formula, symmetry, system, observed, theory, remark, result
Ga4Al2P3As3, Pm, "+3.6% uniaxial strain along [100], other dimensions held", -, HSE06@PBE, -, calculated smallest direct gap 1.723 eV
CO2 (carbon dioxide), Pbcn, 3 GPa, -, HSE06+D3, -, calculated smallest direct gap 8.537 eV
RbK5P2, P3m1, -, -, DFT-PBEsol, -, calculated smallest direct gap 0.345 eV
monoclinic RbCN, -, 0.5 GPa, -, DD-r²SCANH, -, calculated smallest direct gap 9.889 eV
TiRuBr6, P-31m, -0.5% biaxial strain in the (0001) plane, -, DFT-HSE06, -, calculated smallest direct gap 1.583 eV
CSe2, Cmce, -, -, DD-r²SCANH, -, calculated smallest direct gap 3.590 eV
Sc2Se3 (scandium(III) selenide), Fddd, "+2% equibiaxial strain in (001), other strain components zero", unstrained Sc2Se3 (Fddd): band gap 2.13 eV, DFT-HSE06, -, "calculated smallest direct gap 1.584 eV; energy relative to the unstrained cell 6.610 meV/atom; mean in-plane stress, positive in tension 2.189 GPa"
Mg2AgF5, Cmcm, +1% biaxial strain in the (001) plane, -, HISS+SOC, -, "calculated smallest direct gap 5.262 eV; energy relative to the unstrained cell 1.038 meV/atom; mean in-plane stress, positive in tension 1.317 GPa"
NaLiMgZrSe4, P2/m, -, -, DFT-HSE06, -, calculated smallest direct gap 1.342 eV; hole mass (harmonic mean over directions) 0.473 m_e
LiCdAlTe3, Cm, -, -, DFT-HSE06, -, calculated smallest direct gap 2.167 eV
CH3F, P2_1/c, 2 GPa, -, evGW0@r²SCAN, "doubtful: the cells may differ in a second way, such as a distortion that only some of them made, so their differences needn't come from the stated change", calculated smallest direct gap 12.00 eV
C13H12Cl2N2OZn, P-1, -, -, HSE06+D3, -, calculated smallest direct gap 3.076 eV
C5H5BO4, P2_1/c, "(001) biaxial strain, ε = -2.4%", -, GW (G0W0@r²SCAN), -, calculated smallest direct gap 5.270 eV
Ca2Ag2ZrSe4S, Cm, -, -, evGW@r²SCAN, -, calculated smallest direct gap 1.636 eV
rhombohedral sulfur, -, "(11-20) biaxial strain, ε = -0.75%", -, GW (G0W0@PBEsol), -, calculated smallest direct gap 3.877 eV; median energy of the optical transitions 7.865 eV
Ti3Si5C8, P3m1, keeping the Zr3Si5C8 lattice, -, HSEsol, -, calculated smallest direct gap 1.858 eV
Sn3S2Se4, P-3m1, "P-3m1-type order, 33% pairs of dissimilar atoms", -, rev-vdW-DF2, -, calculated smallest direct gap 0.758 eV
Ag3PO4 (silver phosphate), P-43n, under uniaxial strain of -1.6% in the [001] direction, -, DFT-HSE06, -, "calculated smallest direct gap 1.913 eV; median energy of the optical transitions 10.63 eV; energy relative to the unstrained cell 0.715 meV/atom; uniaxial stress, positive in tension -0.970 GPa"
K2SrTa2O7, I4/mmm, under uniaxial strain of -2% in the [110] direction, -, DFT-r2SCAN, -, calculated smallest direct gap 3.080 eV
1T-HfSe2, P-3m1, -, "smallest direct gap 2.02 eV (1T, reflectivity)", GLLB-SC, -, calculated smallest direct gap 2.212 eV
Ag2HfSSe2, C2/m, -, -, OFR2, -, calculated smallest direct gap 0.819 eV
Sc2Si4O11, P-1, +0.8% uniaxial strain along [100], -, HSE06+D3(BJ), -, calculated smallest direct gap 6.013 eV
Sn3Se3S2Te, Cm, -, -, HSE06+D3(BJ), -, calculated smallest direct gap 1.454 eV
C10H6Se2, P-1, at 1.5 GPa, -, TPSSh, -, calculated smallest direct gap 2.887 eV
YSc2Al2N5, R3m, -, -, DFT-r2SCAN, -, calculated smallest direct gap 1.518 eV
LaYGeN2O2, P3m1, -, -, DFT-r2SCAN, -, calculated smallest direct gap 2.029 eV
PO2, Im-3, -, -, rev-vdW-DF2, -, calculated smallest direct gap 3.404 eV
ordered Mg0.75Cd0.25O, R-3m, keeping the Mg3ZnO4 lattice, -, DFT-r2SCAN, -, calculated smallest direct gap 3.407 eV
HgPbSSe, P2/m, -, -, DFT-HSE06, -, calculated smallest direct gap 2.159 eV
Ag3TlZrS4, P-43m, on the lattice of Ag3TlTiS4, -, DFT-HSE06, -, calculated smallest direct gap 3.536 eV; elastic constant C11 67.95 GPa; elastic constant C12 30.93 GPa; elastic constant C44 -0.80 GPa
K2CuCl3, I4/mmm, -, -, DFT-HSE06, -, calculated smallest direct gap 3.861 eV; hole mass (harmonic mean over directions) 2.608 m_e
β-PbO, Pbcm, -, "PbO (P4/nmm): smallest direct gap 2.84 eV (300 K, optical absorption)", v2-sregTM, -, calculated smallest direct gap 2.396 eV